Calculated properties

PBEsol predicts that Rb3TeF [Pm-3m] (+3% biaxial strain in the (001) plane) has a volume of 34.3 Å³ per atom.
rev-vdW-DF2 predicts that La2GaAl2Ge [P-6m2] (+1% biaxial strain in the (0001) plane) has a volume of 24.4 Å³ per atom.
PBEsol gives AgZn2AlO4 [I-42m] a volume of 12.1 Å³ per atom.
PBEsol predicts that Al4As2PSb [P-42m, no. 111] has a volume of 23.8 Å³ per atom.
rVV10 predicts that HfZrTiTeS5 [P1] has a volume of 23.7 Å³ per atom.
MACE-MPA-0 (machine-learned potential) gives galena (lead monosulfide) a volume of 27.3 Å³ per atom. Experimentally, it has a volume of 25.86 Å³/atom (120 K, diffraction).
SCAN+rVV10 gives CsF6ScZn [P312, no. 149] a volume of 18.2 Å³ per atom.
TM gives Co3Si [P63/mmc] a volume of 10.1 Å³ per atom.
PBEsol gives Ga2MnPt3 [P-3m1, no. 164] (remark: not the ground state) a volume of 14.6 Å³ per atom.
HISS gives Cd4S2SeTe [Cm, no. 8] a volume of 28.2 Å³ per atom.
PET-OMat-S (machine-learned potential) predicts that aluminium arsenide [P4_2/mnm, no. 136] has a volume of 24.7 Å³ per atom. In experiments on AlAs (F-43m), the volume is 22.67 Å³/atom (diffraction).
r2SCAN predicts that copper(I) tetracyanoborate [P-43m, no. 215] (-1.2% biaxial strain in the (111) plane) has a volume of 15.5 Å³ per atom.